DFT results

When α-sodium hydroxide (uniaxially strained by -3% along [010]) is calculated with GGA-PBE (remark: doubtful), the b is 11.12 Å. Experimentally, NaOH (Cmcm) has b = 11.378 Å (294 K, X-ray diffraction, on the paper's own axes).
When CdCl2-type nickel chloride ((0001) in-plane biaxial strain of -3%) is calculated with PBE+D3(BJ) (remark: without LO-TO splitting), the highest Γ-point phonon frequency is 267 cm-1.
When Sc2GeSb2Se7 in P-3m1 ((0001) in-plane biaxial strain of -0.75%) is calculated with LDA (remark: doubtful), the hole effective mass (harmonic mean over directions) is 0.696 m_e.
When AuInAl in F-43m is calculated with GGA-PBEsol, the near-Fermi-level density of states (DOS, window half-width ≈ 0.2 eV) is 0.288 states/eV per atom and the average v_F is 12.28 10⁵ m/s.
We ran HSE03 on Li2MnF6 in P42/mnm and found that its largest local spin magnetic moment μ_spin is 2.879 μ_B.
We ran SevenNet-0 (machine-learned potential) on Rb2TeCl3I3 in R3m and found that its ΔE_f is -1.14 eV per atom.
We ran GGA-PBEsol on C54 TiSi2 in Fddd (at 16 GPa) and found that its lattice parameter a is 4.616 Å, its b is 7.898 Å, its lattice constant c is 8.312 Å, its D_calc is 4.561 g/cm3, its average distance from each atom to its closest neighbor is 2.461 Å and its shortest Si–neighbor distance in the first coordination shell is 2.455 Å. Experimentally, TiSi2 (Fddd) has a = 4.8, b = 8.27, c = 8.55 Å (quoted from Rosenkranz and Frommeyer, on the paper's own axes). Experimentally, TiSi2 (Fddd) at ambient pressure has a density of 4.13 g/cm³ (pycnometry).
We ran GGA-PBEsol on RuCoNi2Al5 in Pmm2 (under 8 GPa) (remark: doubtful) and found that its largest local spin magnetic moment μ_spin is 0.759 μ_B.
We ran GGA-PBE on HfVO4 in I-4m2 (lattice parameters set to TiVO4 values) and found that its total magnetic moment per atom is 0.16 Bohr magnetons per atom.
We ran SevenNet-0+D3(BJ) (machine-learned potential) on Cu2InAlO4 in Imm2 ((100) in-plane biaxial strain of +1%) and found that its energy relative to the unstrained structure is 2.502 meV/atom and its average in-plane stress (tensile positive) is 3.325 GPa.
When magnesium phosphide in Pn-3m is calculated with GGA-PBE, the average volume per atom is 21.9 Å3/atom. When it is measured, the volume is 20.75 Å³/atom (diffraction).
We ran r²SCAN on Ru2PtNi in P4/mmm (on the lattice of Fe2PtNi) and found that its total magnetic moment per atom is 0.67 Bohr magnetons per atom.